DFT results

Compound	Symmetry	Case	experiment	Functional	Remark	Result
Ti2ZnCdMg4	P4/mmm	1:1 superlattice	-	GGA-PBEsol	not the ground state; doubtful	ΔEf 0.0 eV atom⁻¹
ZrNb2Mn	P4/mmm	-	-	BEEF-vdW	-	ΔEf 0.0 eV atom⁻¹
TiNbAl2	P4/mmm	1:1 superlattice	-	HSE06	-	calculated band gap Eg 0.0 eV
AlB2-type magnesium diboride	P6/mmm	-	volume 9.68 Å³/atom (diffraction)	HSE06	-	V/N 10 Å³/atom